According to r²SCAN, Sn<sub>6</sub>Mn<sub>4</sub>La (I-42m, #121) has an average volume per atom of 22.4 Å^3/atom. According to r²SCAN, HoCuO3 (Pbcm) has an average volume per atom of 11.8 Å^3/atom. At the r²SCAN level, V<sub>2</sub>ZnSe<sub>4</sub> (I4<sub>1</sub>/amd, #141) shows an average volume per atom of 21.1 Å^3/atom. At the r²SCAN level, Pu<sub>3</sub>NpRb<sub>4</sub>O<sub>12</sub> (Immm, #71) shows an average volume per atom of 16.2 Å^3/atom. At the r²SCAN+U level, Mn<sub>5</sub>Si<sub>3</sub>O<sub>12</sub> (I4<sub>1</sub>/a, #88) shows an average volume per atom of 10.4 Å^3/atom. In the lab, Mn5Si3O12 (Ia-3d) shows a volume of 10.40 Å³/atom (diffraction). At the r²SCAN level, Co<sub>8</sub>VZr<sub>3</sub> (R3m, #160) shows an average volume per atom of 13.5 Å^3/atom. According to r²SCAN, AlRhSc<sub>2</sub> (Fm-3m, #225) has an average volume per atom of 18.0 Å^3/atom. According to r²SCAN, Zn<sub>16</sub>CuY<sub>2</sub> (R3m, #160) has an average volume per atom of 15.3 Å^3/atom. According to r²SCAN, Ga<sub>2</sub>AgYb (Pnma, #62) has an average volume per atom of 19.2 Å^3/atom. According to r²SCAN, Sr4Ag2N (I4/mmm) has an average volume per atom of 30.8 Å^3/atom. According to r²SCAN, HgV2O6 (Pbca) has an average volume per atom of 11.7 Å^3/atom. Experiment gives it a volume of 11.81 Å³/atom (diffraction). At the r²SCAN+rVV10 level, HgSiTe3 (C2/m) shows an average volume per atom of 33.1 Å^3/atom. At the r²SCAN level, BiHo<sub>2</sub>Li<sub>3</sub>Se<sub>6</sub> (C2/m, #12) shows an average volume per atom of 23.4 Å^3/atom. According to r²SCAN, RuCo<sub>2</sub>Sc<sub>8</sub> (C2/m, #12) has an average volume per atom of 19.4 Å^3/atom. According to r²SCAN, Hf6Ga2B (P-62m) has an average volume per atom of 18.5 Å^3/atom. According to r²SCAN+U, BaNpHfO6 (P-31c) has an average volume per atom of 17.1 Å^3/atom.